Compound  Symmetry  experiment  Functional  Average volume per atom [Å^3/atom]
Zr2SiSe6  P-3m1  -  r2SCAN+rVV10  24.7
hexagonal FeYO$_{3}$  P6$_{3}$cm, hexagonal  FeYO3 (Pnma): volume = 11.19 Å³/atom (diffraction)  DFT-r2SCAN  12.4
tetragonal YLa$_{5}$Ge$_{4}$  I$\bar{4}$, tetragonal  -  DFT-r2SCAN  29.8
tetragonal Mg$_{3}$O$_{2}$Se  I4/mmm, tetragonal  -  r2SCAN+rVV10  13.8